Computed values

When the (102) surface of barium palladium phosphide BaPd2P2 in P4/mmm, tetragonal is calculated with DFT (r2SCAN), the γ_surf is 0.84 J/m².

We ran rev-vdW-DF2 on Na2TeBr6 in R-3, rhombohedral and found that its density is 3.88 g/cm3 and its ΔE vs. competing phases is -10 meV/atom.

Experiment gives TiO2 (P42/mnm) a volume of 10.38 Å³/atom (diffraction). We ran r²SCAN+rVV10 on bronze-phase TiO2 and found that its average volume per atom is 11.8 Å^3/atom.

When Rb2PoI6 in Fm-3m, cubic is calculated with r²SCAN+rVV10, the average volume per atom is 44.5 Å^3/atom.

When the Cs-Lu-In compound CsLu4In5 in P4/mmm, tetragonal is calculated with DFT-PBE, the density is 8.15 g/cm3, the ΔE vs. competing phases is 47 meV/atom, the cohesive energy per atom is 3.19 eV per atom and the DOS at the Fermi level is 0.57 per eV per atom.

We ran r²SCAN+rVV10 on the Cs-Mg-Pt-Bi compound CsMgPt5Bi2 in P4/mmm, tetragonal and found that its density is 12.53 g/cm3, its ΔE vs. competing phases is 148 meV/atom, its cohesive energy per atom is 4.59 eV per atom and its DOS at the Fermi level is 0.70 per eV per atom.

In experiments on CdIn2Se4 (P-42m), the density is 5.54 g/cm³ (direct experimental density, not x-ray). We ran r²SCAN+rVV10 on spinel CdIn2Se4 and found that its density is 5.92 g/cm3, its ΔE vs. competing phases is -21 meV/atom and its cohesive energy per atom is 3.20 eV per atom.

We ran r²SCAN+rVV10, averaged at 300 K on the lithium lead fluoride Li2PbF6 in P4_2/mnm, tetragonal and found that its average hole effective mass is 3.82 mₑ.

When Si: silicon with 2 B added and 3 Si removed, in charge state −1, structure 436ba7 is calculated with DFT (r2SCAN), the energy relative to the initial configuration is -0.32 eV.

When the Ru(0001)-supported Pt3Sn overlayer (applied strain +1.5%, 170 °C, 1500 Pa) is calculated with RPBE, the lowest swap energy with the first subsurface layer is 1.15 eV, the E_a(O + H) is 0.56 eV and the barrier to reaction between OH and H is 0.43 eV.

When LiAlAs2O7 in C2, monoclinic is calculated with NEVPT2, the vertical excitation energy to the ⁴T2 state of Cr(III) is 2.11 eV and the energy of the ⁴T1(F) ligand-field band of trivalent chromium is 3.13 eV.

When L12 ScAl3(100) surface is calculated with r²SCAN+rVV10, the γ_surf is 1.60 J/m².

When the (001) surface of NpGeS in Pmmn is calculated with RPBE (remark: relaxed again into space group P4/nmm), the E_ad of H using RPBE is 1.23 eV, the E_ads of CO (RPBE) is -0.22 eV and the RPBE adsorption energy of H relative to that of CO is 1.46 eV.

We ran DFT-PBE on ScNi4Al8 in I4/mmm and found that its formation energy from the elements is -0.58 eV per atom.

When the (111) surface of LaScAg2 in Fm-3m is calculated with DFT-PBE, the γ_surf is 0.92 J/m².

When the (11-20) surface of Au-Ga compound Au5Ga in P6_3/mcm, hexagonal is calculated with DFT (r2SCAN), the γ_surf is 0.75 J/m².

We ran DFT-PBE on Heusler Ni2ZrAl and found that its formation energy from the elements is -0.61 eV per atom.

When the lanthanum platinum hydride LaPtH in Cmcm, orthorhombic is calculated with r²SCAN+rVV10, the average volume per atom is 17.4 Å^3/atom.

When Mg in Al10Ga26N36 is calculated with VASP (HSE06 on PBE+U geometries), the defect level above the VBM is 0.4447 eV, the log₁₀ C_p is -4.68 cm³/s, the E_PL is 3.01 eV and the radiative electron trapping coefficient is 0.678 10⁻¹³ cm³/s.

When TlIF4 in P4/m is calculated with DFT (r2SCAN), the conduction-band effective mass is 0.93 mₑ.

We ran DFT (r2SCAN) on the Nd-Ni-Sn compound NdNiSn2 in Cmcm, orthorhombic and found that its average volume per atom is 22.3 Å^3/atom.

When the neptunium copper silicide NpCu6Si2 in P4/mmm, tetragonal is calculated with DFT (r2SCAN), the average volume per atom is 14.0 Å^3/atom.

We ran DFT (r2SCAN) on the lead zinc tungsten oxide Pb2ZnWO6 in Fm-3m, cubic and found that its average volume per atom is 12.8 Å^3/atom.

In experiments on TlAlF4 (P4/mmm), the volume is 13.87 Å³/atom (diffraction). When the thallium aluminum fluoride TlAlF4 in P4/mmm, tetragonal is calculated with DFT (r2SCAN), the average volume per atom is 14.0 Å^3/atom.

When CeNiBC in P4/nmm, tetragonal is calculated with the Hubbard-I limit (on PBEsol, with multiplets scaled to measurement), the f-ion valence in the Hubbard-I approximation is 3 and the valence-band-to-f charge-transfer energy in the Hubbard-I approximation is 5.5 eV.

When WB2P4(0001) surface in P6_3mc, hexagonal is calculated with DFT (r2SCAN), the γ_surf is 1.58 J/m².

We ran DFT-PBE on the Cs-Pt-Cd compound CsPt2Cd in P6_3/mmc, hexagonal and found that its formation energy from the elements is -0.21 eV per atom.

When PbFCl-type EuOCl is calculated with DFT (r2SCAN), the area fraction of {001} facets in the Wulff shape is 67 %.

We ran the study of a defect (r²SCAN, against HSE06's band edges) on P on S's site in BaAg2S2 in P-3m1 and found that its formation energy of the defect with the Fermi level at mid-gap, under growth conditions that favour it is 2.95 eV.

In experiments on Zn(OH)2 (P212121), the formation enthalpy is -642 kJ/mol (298 K). We ran DFT (r2SCAN) on Zn(OH)2 in P212121 and found that its formation energy from the elements is -1.28 eV per atom.

When the (001) surface of Sb2Te5O16F8 in P-1 is calculated with r²SCAN+rVV10, the ionisation energy I at the semilocal level is 10.43 eV and the semilocal EA is 8.07 eV.

When the lithium palladium hydride LiPdH in P4/mmm, tetragonal is calculated with DFT-PBEsol, the average volume per atom is 9.7 Å^3/atom.